{"compound": "monoclinic Ga2S3", "space_group": "Cc", "system": "-1.5% uniaxial strain along [010], other dimensions held", "method": "PET-OMat-S (machine-learned potential)", "strain energy [meV per atom]": 0.861, "uniaxial tensile stress (negative in compression) [GPa]": -0.834}
{"compound": "Cs1 K1 Na2 Te2", "space_group": "P4mm", "system": "biaxially strained by -1.2% in the (110) plane", "method": "PBEsol", "strain energy [meV per atom]": 1.143, "mean in-plane normal stress in the tension-positive convention [GPa]": -0.423}
{"compound": "Ca2 Cd1 Te3", "space_group": "P-3m1", "method": "r2SCAN", "harmonic mean of the directional hole effective masses [mₑ]": 0.442}
{"compound": "NiC2N2S2", "space_group": "C2/m", "measured": "volume 15.96 Å³/atom (2 K, diffraction)", "method": "LDA+U", "volume [Å³/atom]": 14.7}
{"compound": "CaB2HfO6", "space_group": "R-3c", "system": "-2.4% biaxial strain in the (0001) plane", "method": "HSE06", "computed E_gap [eV]": 6.94}
{"compound": "InNbO4", "space_group": "I41/a", "measured": "InNbO4 (P2/c): volume 11.96 Å³/atom (diffraction)", "method": "PBEsol", "volume [Å³/atom]": 11.4}
{"compound": "Na2AcBiSe4", "space_group": "P2/m", "method": "MACE-MPA-0 (machine-learned potential)", "bulk modulus [GPa]": 31}
{"compound": "Cu3Au-type Ni3In", "method": "AM05", "density of states N(E) averaged over approximately EF ± 0.4 eV [states/eV per atom]": 1.191, "DOS spin polarization near EF [%]": -28.91, "maximum spin magnetic moment on a single atom [Bohr magnetons]": 0.248}
{"compound": "B3 N2 P1", "space_group": "I-4m2", "method": "PBEsol", "ΘD (elastic) [K]": 1448}
{"compound": "In6 Ir1", "space_group": "P4/mmm", "system": "biaxially strained by +1.5% in the (110) plane", "method": "r2SCAN", "strain energy [meV per atom]": 0.996, "mean in-plane normal stress in the tension-positive convention [GPa]": 0.783}
{"compound": "MgSc2Se4", "space_group": "R-3m", "method": "r2SCAN+D3(BJ)", "volume [Å³/atom]": 27.2}
{"compound": "Te2 Zr1", "space_group": "R-3m", "system": "uniaxially strained by +2.4% along [11-20], zero transverse strain", "method": "r2SCAN+D3(BJ)", "remark": "without LO-TO splitting", "top zone-centre optical mode [cm⁻¹]": 210}
{"compound": "Ga1 Na1 Se2", "space_group": "P-3m1", "method": "PET-OMat-S (machine-learned potential)", "volume [Å³/atom]": 22.4}
{"compound": "F1 Pd1 Se2", "space_group": "C222_1", "method": "MACE-MPA-0 (machine-learned potential)", "volume [Å³/atom]": 20.0}
{"compound": "Ga2 In2 P3 Sb1", "space_group": "Amm2", "method": "HSE06", "remark": "without LO-TO splitting", "top zone-centre optical mode [cm⁻¹]": 339}
{"compound": "In1 Zn1 Zr2", "space_group": "Pmmm", "method": "HSE06", "remark": "without LO-TO splitting", "top zone-centre optical mode [cm⁻¹]": 208}
{"compound": "CdAlPSe", "space_group": "R3m", "method": "PBEsol", "heat of formation [eV per atom]": -0.52}
{"compound": "Ge2 Mo1 Si2 W1", "space_group": "Cm", "method": "HSE06", "density of states N(E) averaged over approximately EF ± 0.2 eV [states/eV per atom]": 0.063}
{"compound": "Mo1 Pt3", "space_group": "I4/mmm", "method": "SevenNet-0 (machine-learned potential)", "volume [Å³/atom]": 15.6}
{"compound": "In4P3Sb", "space_group": "Amm2", "system": "+1.5% biaxial strain in the (100) plane", "method": "LDA", "computed E_gap [eV]": 0.00}
{"compound": "As4 Ga2 P1 Sb3", "space_group": "Imm2", "method": "LDA", "density of states N(E) averaged over approximately EF ± 0.2 eV [states/eV per atom]": 0.321}
{"compound": "BaAu2Sn2", "space_group": "I4/mmm", "system": "+3% shear strain between [110] and [001]", "method": "HSE06", "density of states N(E) averaged over approximately EF ± 0.2 eV [states/eV per atom]": 0.387, "strain energy [meV per atom]": 2.050, "shear stress component [GPa]": 0.866}
{"compound": "Ag1 Cd2 In1 S4", "space_group": "I-42m", "system": "biaxially strained by -4.5% in the (001) plane", "method": "HSE06", "remark": "without LO-TO splitting", "top zone-centre optical mode [cm⁻¹]": 329}
{"compound": "Al2 S3", "space_group": "I4_1md", "method": "LDA", "volume [Å³/atom]": 22.8}